First-principles data

LaScNb6O12 (P-31m)
functional: r²SCANh
static dielectric constant: 14

CaNb2O6 (Pbcn), (010) surface
functional: DFT (r2SCAN)
ionization energy: 7.6 eV

KNi2CoO6 (Cmcm)
functional: r²SCAN+U
formation energy: -1.2 eV/atom

Ag2MgSnTe4 (I-4)
functional: r²SCAN+rVV10
bulk modulus: 43 GPa

Tm2NiGe6 (Cmce)
functional: DFT (r2SCAN)
remark: 4f moments left out
net magnetic moment: 0.0 μB/atom

BaS9 (P1)
functional: DFT (r2SCAN)
computed band gap: 1.9 eV

Mg2RuPdIn2 (P42/nnm)
functional: DFT (r2SCAN)
density: 6.51 g/cm³
cohesive energy: 3.48 eV/atom
states at Fermi level: 0.172 per eV per atom

Li4Ag2PoTe2 (P-3m1)
functional: r²SCAN+D4 with the gap of HSE06, with independent particles
film's extinction coefficient k at 248 nm: 1.68
film's refractive index n at 248 nm: 3.18

ZnAlSbTe (Pmn21)
functional: r²SCAN with the gap of HSE06, with independent particles
highest principal refractive index at 633 nm: 3.31

W2N (P63/mmc)
functional: the Boltzmann equation for a metal (on r²SCAN's electron-phonon coupling, with PBEsol's spin-orbit correction)
mean free path of electrons at 300 K in r2SCAN, with any correction for spin-orbit coupling: 4.7 nm
phonon-limited resistivity at 300 K: 24.87 μΩ cm
resistivity at 300 K of a square wire 8 nm wide in r2SCAN, with any correction for spin-orbit coupling: 33.1 μΩ cm
Drude lifetime of the electrons at 300 K in r2SCAN, with any correction for spin-orbit coupling: 8.5 fs
ratio of the highest to the lowest resistivity by direction in r2SCAN, with any correction for spin-orbit coupling: 1.29
phonon-limited resistivity at 300 K along the best direction in r2SCAN, with any correction for spin-orbit coupling: 23.03 μΩ cm
lab value: W2N (β, Fm-3m): resistivity 71 μΩ cm (298 K)

α-NiS (P63/mmc), temperature: 300
functional: DFT (r2SCAN)
share of the heat-carrying phonons' scattering that is by four-phonon collisions at 300 K by the Boltzmann equation in r2SCAN: 7.0 %
free path beyond which half of the heat is carried at 300 K by the Boltzmann equation in r2SCAN: 11.9 nm
rise in the lattice thermal conductivity in r2SCAN at 300 K with one isotope of each element: 1.9 %

ScZn3 (Pm-3m), (221) face
functional: DFT (r2SCAN)
work function: 3.8 eV

BeAlRhSe4 (Imma)
functional: hybrid DFT (HSE06)
computed least direct gap: 1.79 eV

tetragonal scheelite BVO (I41/a), (101) face
functional: r²SCAN+rVV10
surface energy: 0.6 J/m2

LuHfNb3W3O20 (Cmm2), carriers: holes
functional: hybrid DFT (HSE06)
remark: or more
hole mass in HSE06, in the heaviest direction: 50 mₑ

In3O4 (Fd-3m)
functional: r²SCAN+rVV10, for the best-conducting or the mean polarisation
energy of the lowest plasmon for the best-conducting or the mean polarisation: 2.05 eV

hafnia (P42/nmc)
functional: r²SCAN, of the electrons alone, at long wavelengths
birefringence: 0.109
refractive index: 2.175
lab value: HfO2 (phase not stated): refractive index 1.95 (infrared)

Ti2NbC2N (Immm)
functional: DFT (r2SCAN)
net magnetic moment: 0.0 μB/atom

NaAgAl2O4 (P21)
functional: r²SCAN+rVV10
formation energy: -2.5 eV/atom

CaPdSi3 (I4mm), spin-orbit: if heavy
functional: r²SCAN with the coupling to phonons
Sommerfeld coefficient γ in r2SCAN, with any correction for spin-orbit coupling: 5.59 mJ/(mol K²)

K2Au3 (Immm)
functional: DFT (r2SCAN)
volume: 27 Å³/atom
lab value: volume 27.04 Å³/atom (diffraction)

Cs4Te3S3 (P1)
functional: an optimally tuned hybrid (PBE-based)
tuned share of exact exchange at short range: 33.2 %
spread of the Wannier function that it's tuned on: 5.11 Å²

Li2In3Ge3 (Imm2)
functional: DFT-PBEsol
formation energy: -0.1 eV/atom

GaAl4As5 (Cmc21)
functional: r²SCAN+rVV10
net magnetic moment: 0.0 μB/atom